With HSE06 fit to orders, Monte Carlo, we obtain for Mn2In2O7 (space group Fd-3m) a T_C (HSE06, energy mapping) of 121 K. Measurements on Mn2In2O7 (Fd-3m) find a Curie temperature of 120 K (pyrochlore).
With r2SCAN+rVV10, we obtain for KCrS2 (space group R-3m) an incompressibility of 64 GPa.
With r2SCAN+DMFT at 600 K with a fixed double counting, paramagnetic, we obtain for Fe3Rh4Al (space group P4/mmm) a DMFT gap in the paramagnetic phase of 0.0 eV, a largest DMFT instantaneous local moment m_inst along the spin quantisation axis of 3.08 μ_B and a largest long-time local moment (z component, paramagnetic DMFT) of 2.94 μ_B.
Calculations on a (11-20) slab of Li2Pt (space group P6/mmm) with DFT-r2SCAN yield a surface formation energy of 0.89 J/m2.
With DFT-HSE06, we obtain for HP-Bi2O3 a calculated band gap of 2.73 eV. In the lab, Bi2O3 (α, monoclinic, P21/c) shows a band gap of 2.8 eV.
Calculations on MgIn (space group P4/mmm) with the RPA on formation and cohesion (on r2SCAN's orbitals) (remark: from fcc In) yield a random-phase-approximation (RPA) formation energy of -0.104 eV per atom.
With DFT-r2SCAN, we obtain for the (01-12) surface of Au7Tl2 (space group R-3m) a surface formation energy of 0.62 J/m2.
Calculations on LiMgPdSn-type VFeCoSi with DFT-r2SCAN yield a volume per atom of 11.1 Å³/atom.
Calculations on a (110) slab of inverse spinel NiAl2O4 (space group Imma) with r2SCAN+U (remark: may be polar) yield a surface formation energy of 1.89 J/m2.
Calculations on Cu11Mn13O32 (space group C2/m) with DFT-r2SCAN yield a ρ_calc of 5.64 g/cc, an E_hull (compound itself excluded from the hull) of 8 meV atom⁻¹ and a cohesive energy per atom of 4.71 eV per atom.
With DFT-r2SCAN, we obtain for Ta2Mn (space group I4/mmm) an incompressibility of 236 GPa.
With the RPA on the volume (on r2SCAN's orbitals), we obtain for scheelite-type BaWO4 (space group I41/a) a RPA atomic volume of 16.75 Å³/atom.
With DFT-HSE06, we obtain for CdP2 (space group Pna21) a calculated band gap of 2.12 eV. In experiments on CdP2 (P43212), the band gap is 2.02 eV (single crystal, 293 K).
With DFT-r2SCAN, we obtain for the (013) surface of Tc2FeAl3 (space group Pmmm) a WF of 4.62 eV.
Calculations on CaCoF6 (space group P-1) with r2SCAN+U yield a heat of formation of -2.70 eV per atom.
Calculations on Hg3Bi4Sb2 (space group P-1) with DFT-HSE06 yield a calculated band gap of 0.00 eV.
Calculations on Y2V2O7 (space group P-1) with r2SCAN+U yield a calculated minimum direct energy gap of 0.83 eV.
With DFT-HSE06, we obtain for NaYO2 (space group C2/c) a total magnetic moment per atom of 0.00 μ_B/atom.
Calculations on PbPr2Si2Se8 (space group Cc) with DFT-r2SCAN yield a ρ_calc of 5.42 g/cc and an E_hull (compound itself excluded from the hull) of -17 meV atom⁻¹. Experimentally, PbPr2Si2Se8 (trigonal, R-3c) has a density of 5.603 g/cm³ (calculated from X-ray cell).
With r2SCAN+D4, we obtain for a (110) slab of Sb2C4O5F12 (space group C2/c) a surface formation energy of 0.07 J/m2.
Calculations on a (101) slab of HfCoGa2 (space group I4mm) (no spin) with DFT-r2SCAN yield a surface formation energy of 1.97 J/m2.
Calculations on CoPt4 (space group I4/mmm) with DFT-r2SCAN yield a ρ_calc of 19.18 g/cc, an E_hull (compound itself excluded from the hull) of 31 meV atom⁻¹, a cohesive energy per atom of 5.57 eV per atom and a density of states at the Fermi level of 1.04 per eV per atom.
Calculations on Zn2GeSiN4 (space group P21) with DFT-r2SCAN yield a ρ_calc of 5.51 g/cc, an E_hull (compound itself excluded from the hull) of 6 meV atom⁻¹ and a cohesive energy per atom of 4.46 eV per atom.
Calculations on a (11-20) slab of GaSiO3 (space group P-31m) with DFT-r2SCAN yield an ionization potential of 6.33 eV.
Calculations on Ba3SrN2F2 (space group R3m) with DFT-r2SCAN yield a calculated band gap of 1.34 eV.
Calculations on Mn5Ga2Si (space group I4/mmm) with DFT-r2SCAN (remark: the magnetic order is undecided) yield a largest atom-resolved magnetic moment of 3.51 μ_B, a saturation magnetization of 0.76 T, an abs(P(E_F)) of 21 % and an energy of the lowest non-ferromagnetic order relative to the ferromagnetic state of -60 meV per magnetic atom.
Calculations on KGdS2 (space group R-3m) with DFT-r2SCAN (remark: the magnetic order is undecided) yield a total magnetic moment per atom of 0.00 μ_B/atom.
Calculations on a (21-30) slab of Li3V2Sb4 (space group P63/mmc) with DFT-PBEsol yield a WF of 3.90 eV.
Calculations on the (0001) surface of Yb2Fe3O7 (space group P63/mmc) with DFT-r2SCAN yield a WF of 3.97 eV.
With AFQMC on cohesion (with the RPA's size correction), we obtain for MgBeTe2 (space group I-42d) an AFQMC cohesive energy of 3.236 eV per atom and a ratio of the correlation contribution to the total cohesive energy of 34 %.
Calculations on Mg2AsF (space group Pmmn) with AFQMC on the volume (with the RPA's size correction) yield a bulk modulus K calculated with AFQMC of 72.6 GPa, an equilibrium volume V_0 from auxiliary-field QMC of 16.62 Å³/atom and an auxiliary-field quantum Monte Carlo correction to the volume of 0.3 %.
Calculations on Ba3PbCl8 (space group Pm) with GW (G₀W₀@HSE06) yield a calculated band gap of 6.46 eV.